{"formula": "2H-Ge", "case": "shear strain of +1.2% between the [11-20] and [0001] directions", "xc": "PBE", "strain energy [meV per atom]": 0.385, "τ [GPa]": 0.422}
{"formula": "Sc2AsPO8", "sg": "I-4m2, #119", "xc": "SevenNet-0+D3(BJ) (machine-learned potential)", "single-crystal elastic constant C44 [GPa]": 69.08, "Poisson's ratio (Voigt–Reuss–Hill average)": 0.311, "speed of sound (longitudinal, polycrystalline) [km/s]": 7.812, "isotropic aggregate VS [km/s]": 4.095, "ΘD (elastic) [K]": 610.1}
{"formula": "Hg3S2Te", "sg": "P3m1, #156", "case": "at the lattice parameters of Cd3S2Te", "xc": "PET-OMat-S (machine-learned potential)", "G_VRH [GPa]": 11.55, "aggregate Young's modulus Y (VRH) [GPa]": 32.04, "single-crystal elastic constant C11 [GPa]": 66.96, "single-crystal elastic constant C12 [GPa]": 35.83, "single-crystal elastic constant C13 [GPa]": 35.05, "single-crystal elastic constant C33 [GPa]": 79.60}
{"formula": "WMoO6 (tungsten molybdenum oxide)", "sg": "P21/m, #11", "case": "(001) in-plane biaxial strain of -1%", "xc": "rVV10", "unit-cell edge length a [Å]": 3.835, "cell length b [Å]": 3.707, "unit-cell parameter c [Å]": 14.43, "density [g/cm^3]": 6.083, "average nearest-neighbor distance [Å]": 1.789, "smallest first-neighbour distance of molybdenum [Å]": 1.690}
{"formula": "intermetallic MnFe4", "sg": "I4/mmm, #139", "case": "(001) in-plane biaxial strain of +2%", "xc": "CHGNet 0.3.0 (machine-learned potential)", "remark": "doubtful: it relaxed to a cell whose proportions differ from the given one's by over 8%", "volume [A^3/atom]": 10.9}
{"formula": "TaNbV2O10", "sg": "Amm2", "case": "+2% biaxial strain in the (001) plane", "xc": "SevenNet-l3i5+D3(BJ) (machine-learned potential)", "volume [A^3/atom]": 16.4}
{"formula": "w-AlN", "case": "(10-10) in-plane biaxial strain of -1%", "xc": "MEAM (force field)", "volume [A^3/atom]": 10.4, "lab value": "unstrained AlN (P63mc): volume 10.43 Å³/atom (diffraction)"}
{"formula": "AlSc2N3 (aluminum scandium nitride)", "sg": "Immm, #71", "case": "pressure: 6 GPa", "xc": "MACE-MPA-0 (machine-learned potential)", "volume [A^3/atom]": 10.2}